According to DFT (r2SCAN), AgInSn₂S₆ (space group I4₁/amd, no. 141) has a volume of 23 Å³ per atom.
At the vdW-DF-cx level, Ru4SbTe7 (space group Pm) shows a volume of 23 Å³ per atom.
According to r2SCAN+D4, ordered AuBr₀.₂₅Cl₀.₇₅ (space group Pmm2, no. 25) has a volume of 26 Å³ per atom.
According to r2SCAN+U, trigonal FePO₄ has a volume of 14 Å³ per atom. As measured, it has a volume of 13.94 Å³/atom (diffraction).
According to r2SCAN+U, MnFeRe₂O₈ (space group P1̄, no. 2) has a volume of 11 Å³ per atom.
At the DFT (r2SCAN) level, ScInS₃ (space group C2/m, no. 12) shows a volume of 22 Å³ per atom.
According to DFT (PBE), Ba2(NO3)(OH)3 (space group P-62m) has a volume of 14 Å³ per atom. In experiments on Ba2(NO3)(OH)3 (P-62m), the volume is 13.09 Å³/atom (150 K, diffraction).
At the DFT (r2SCAN) level, RbAu₄ (space group Cmcm, no. 63) shows a volume of 32 Å³ per atom.
At the DFT (r2SCAN) level, KMnH₃ (space group P6₃/mmc, no. 194) shows a volume of 14 Å³ per atom.
According to DFT (r2SCAN), CsKRuO₄ (space group C2, no. 5) has a volume of 20 Å³ per atom.
At the DFT (PBEsol) level, NbV₂N (space group C222₁, no. 20) shows a volume of 12 Å³ per atom.
According to r2SCAN+rVV10, KZnAl₂As₃ (space group P4₂/mmc, no. 131) has a volume of 24 Å³ per atom.
According to DFT (r2SCAN), La₂Fe₈Ni₉ (space group R3̄m, no. 166) has a volume of 14 Å³ per atom.
At the DFT (r2SCAN) level, La2MnCrO6 (space group P21/c) shows a volume of 12 Å³ per atom.
According to DFT (PBEsol), TiFeB (space group Pnma, no. 62) has a volume of 10 Å³ per atom.
At the DFT (r2SCAN) level, TaNF (space group Cc) shows a volume of 13 Å³ per atom.
According to r2SCAN+U+rVV10, NaMn₂O₃(OH) (space group Cmc2₁, no. 36) has a volume of 10 Å³ per atom.
At the r2SCAN+U level, Ac2Ti3O9 (space group P4/mmm) shows a volume of 13 Å³ per atom.
According to PBE+U, Mg₃CoO₄ (space group Pm3̄m, no. 221) has a volume of 10 Å³ per atom.
According to r2SCAN+D4, α-BiB₃O₆ (space group C2, no. 5) has a volume of 11 Å³ per atom. Experiment gives it a volume of 11.13 Å³/atom (diffraction).
At the r2SCAN+rVV10 level, TlAuBr₃ (space group C2/m, no. 12) shows a volume of 31 Å³ per atom.
According to HSEsol, LiCd₂AlS₄ (space group I4̄2m, no. 121) has a volume of 22 Å³ per atom.
At the DFT (PBE) level, SrTc₂O₈ (space group P3̄m1, no. 164) shows a volume of 23 Å³ per atom.
At the r2SCAN+rVV10 level, NaAg₂SI (space group P4/mbm, no. 127) shows a volume of 24 Å³ per atom.